First-principles data

Q: What does DFT-r2SCAN give for Pd$_{8}$GeBi$_{2}$ [No. 12]?
A: The shortest Pd–Ge bond length is 2.47 Å and the shortest Pd–Bi bond length is 2.70 Å.

Task: estimate the r²SCAN+U+rVV10 result for CdMnCl$_{4}$ [No. 166].
Answer: effective mass of electrons in the (001) plane 0.41 mₑ and electron effective mass along c 0.64 mₑ

Q: What does DFT-r2SCAN give for La$_{2}$Ir$_{2}$CuSi$_{3}$ [No. 38]?
A: The mean net atomic charge of La from Bader analysis is 1.53 e, the mean net atomic charge of Ir from Bader analysis is -1.42 e, the mean net atomic charge of Cu from Bader analysis is -0.56 e and the mean net atomic charge of Si from Bader analysis is 0.12 e.

Q: What does DFT-r2SCAN give for La2NiPd4Sb3 [P-4m2]?
A: The N_5d(E$_{F}$) of La in states/(eV·La atom) is 0.59, the N_4f(E$_{F}$) of La in states/(eV·La atom) is 0.088, the N_3d(E$_{F}$) of Ni in states/(eV·Ni atom) is 1.60, the N_4d(E$_{F}$) of Pd in states/(eV·Pd atom) is 0.28, the N_5s(E$_{F}$) of Sb in states/(eV·Sb atom) is 0.023 and the N_5p(E$_{F}$) of Sb in states/(eV·Sb atom) is 0.37.

Q: What does DFT-r2SCAN give for K$_{5}$InMo$_{4}$O$_{16}$ [No. 15]?
A: The mean atomic volume is 16.3 A^3/atom.
In experiments on K5InMo4O16 (Cc), the volume is 16.25 Å³/atom (diffraction).

Q: What does r²SCAN+U give for K$_{3}$Mn$_{2}$O$_{8}$ [No. 166]?
A: The mean atomic volume is 15.4 A^3/atom.

Q: What does DFT-HSE06 give for Rb$_{2}$Fe(SO$_{4}$)$_{2}$·6H$_{2}$O [No. 14]?
A: The theoretical smallest direct gap is 4.30 eV.

Q: What does DFT-r2SCAN give for ScNi4Ga2Al [R-3m]?
A: The gallium 4p occupation number per atom is 2.6, the band center ε_4p − E$_{F}$ of occupied Ga states is -3.87 eV, the aluminum 3p occupation number per atom is 2.3 and the band center ε_3p − E$_{F}$ of occupied Al states is -4.70 eV.

Q: What does DFT-r2SCAN give for Sc$_{5}$Ni$_{3}$ [No. 193]?
A: The mean net atomic charge of Sc from Bader analysis is 1.28 e and the mean net atomic charge of Ni from Bader analysis is -2.05 e.

Q: What does DFT-r2SCAN give for TiTaWIr [No. 216]?
A: The Drude plasma energy ħΩ_p is 3.17 eV, the Fermi velocity v$_{F}$ (rms) is 5.52 ×10⁵ m/s and the ρ·λ is 28.9 ×10⁻¹⁶ Ω m².

Q: What does r²SCAN+rVV10 give for Li$_{3}$BaSr$_{2}$BiSb$_{2}$ [No. 38]?
A: The E above hull is 42 meV per atom, the cohesive energy (E$_{coh}$) is 3.19 eV per atom, the mass density is 4.86 g/cm^3 and the SOC-corrected formation energy is -1.055 eV per atom.

Task: estimate the DFT-r2SCAN result for SrAg$_{4}$Bi$_{2}$ [No. 166].
Answer: Im ε$_{inter}$ at ħω = 0.5 eV 8.8, Im ε$_{inter}$ at ħω = 0.75 eV 11, Im ε$_{inter}$ at ħω = 1 eV 14, Im ε$_{inter}$ at ħω = 1.25 eV 13, Im ε$_{inter}$ at ħω = 1.5 eV 16 and Im ε$_{inter}$ at ħω = 2 eV 24

Q: What does r²SCAN+U give for Zn$_{3}$Mn$_{2}$Si$_{4}$O$_{14}$ [No. 15]?
A: The mean Bader basin volume V$_{Bader}$ of Zn is 11.0 Å3, the mean Bader basin volume V$_{Bader}$ of Mn is 8.2 Å3, the mean Bader basin volume V$_{Bader}$ of Si is 2.7 Å3 and the mean Bader basin volume V$_{Bader}$ of O is 14.3 Å3.

Q: What does DFT-r2SCAN give for Ti$_{4}$AuZn$_{5}$ [No. 12]?
A: The ΔH$_{f}$ is -0.25 eV per atom.

Task: estimate the DFT-r2SCAN result for Ni$_{5}$Cu$_{2}$Zn$_{4}$ [No. 2].
Answer: N_3d(E$_{F}$) of Ni in states/(eV·Ni atom) 0.84, N_3d(E$_{F}$) of Cu in states/(eV·Cu atom) 0.13 and N_3d(E$_{F}$) of Zn in states/(eV·Zn atom) 0.012

Task: estimate the r²SCAN shifted to the HSE06 gap result for BiMgO3 [P21/c].
Answer: 589 nm index of refraction with vibration direction nearly normal to (001) 2.35, refractive index at 589 nm in a direction 8° from the a axis 2.53 and refractive index along the b axis at 589 nm 2.64

Task: estimate the r²SCAN+rVV10 result for TlIn$_{2}$Br$_{2}$Cl [No. 139].
Answer: ΔH$_{f}$ -0.83 eV per atom

Task: estimate the r²SCAN+rVV10 result for K3BiBr6 [P21/c].
Answer: mean atomic volume 35.2 A^3/atom

Q: What does r²SCAN+rVV10 give for C12H12BN8O4PbRe [P-1]?
A: The mean net atomic charge of H from Bader analysis is 0.12 e.

Q: What does DFT-r2SCAN give for GdPdHg [No. 189]?
A: The mercury 5d occupation number per atom is 9.9 and the band center ε_5d − E$_{F}$ of occupied Hg states is -7.77 eV.

Q: What does r²SCAN+rVV10 give for La4SnBi2Te [I-4m2]?
A: The product of resistivity and electron mean free path along the least favourable axis is 108 ×10⁻¹⁶ Ω m².

Q: What does DFT-r2SCAN give for PtGa [P63/mmc]?
A: The Drude plasma energy ħΩ_p is 7.04 eV, the Fermi velocity v$_{F}$ (rms) is 11.8 ×10⁵ m/s, the ρ·λ is 12.1 ×10⁻¹⁶ Ω m², the lowest plasma frequency ω$_{p}$ is 4.74 eV, the ω$_{p}$,max is 7.94 eV and the ρ$_{0λ}$ along the best axis is 9.54 ×10⁻¹⁶ Ω m².

Task: estimate the r²SCAN+rVV10 result for Ga$_{2}$ThCl$_{6}$ [No. 14].
Answer: mean Bader basin volume V$_{Bader}$ of Ga 25.3 Å3, mean Bader basin volume V$_{Bader}$ of Th 20.3 Å3 and mean Bader basin volume V$_{Bader}$ of Cl 31.9 Å3

Q: What does DFT-r2SCAN give for Sr$_{2}$Ni$_{4}$InGe$_{3}$ [No. 115]?
A: The ratio of absorption cross-section to particle volume for a small sphere suspended in water at wavelengths of 400 to 700 nm is 28 μm²/μm³ and the ratio of absorption cross-section to particle volume for a small sphere suspended in water at wavelengths of 700 to 1350 nm is 6.0 μm²/μm³.

Q: What does DFT-r2SCAN give for Ca2Pt4AlGe3 [P-4m2]?
A: The ratio of absorption cross-section to particle volume for a small sphere suspended in water at wavelengths of 400 to 700 nm is 29 μm²/μm³ and the ratio of absorption cross-section to particle volume for a small sphere suspended in water at wavelengths of 700 to 1350 nm is 5.8 μm²/μm³.

Task: estimate the r²SCAN+rVV10 result for NaCu2VSe4 [P-42m].
Answer: E above hull 40 meV per atom, cohesive energy (E$_{coh}$) 3.83 eV per atom and mass density 4.02 g/cm^3

Q: What does r²SCAN+U give for Cu2Mn(AsO4)2 [P-1]?
A: The conduction-band effective mass is 5.30 mₑ.

Q: What does DFT-r2SCAN give for Hf$_{2}$GaAl$_{6}$ [No. 12]?
A: The colour parameter L* is 83, the color coordinate a* is 0.00, the CIELAB yellow-blue coordinate b* is -1 and the C* is 1.

Task: estimate the DFT-r2SCAN result for Nb$_{6}$Mo$_{2}$Ga [No. 164].
Answer: product of resistivity and electron mean free path along the least favourable axis 16.2 ×10⁻¹⁶ Ω m²

Task: estimate the DFT-r2SCAN result for TlCmW$_{2}$O$_{8}$ [No. 15].
Answer: mean net atomic charge of Tl from Bader analysis 0.85 e, average Bader charge of Cm 2.25 e, mean net atomic charge of W from Bader analysis 3.07 e and mean net atomic charge of O from Bader analysis -1.15 e

Q: What does DFT-r2SCAN give for Au$_{8}$In$_{2}$Sb [No. 12]?
A: The ratio of absorption cross-section to particle volume for a small sphere suspended in water at wavelengths of 400 to 700 nm is 15 μm²/μm³ and the ratio of absorption cross-section to particle volume for a small sphere suspended in water at wavelengths of 700 to 1350 nm is 3.1 μm²/μm³.

Q: What does DFT-r2SCAN give for Ag3WO3F3 [R3]?
A: The band gap pressure coefficient is -13.7 meV/GPa, the theoretical bandgap volume deformation potential α$_{V}$ is 0.70 eV, the theoretical volume deformation potential of the minimum direct band gap is 1.04 eV and the bulk modulus of elasticity is 51.3 GPa.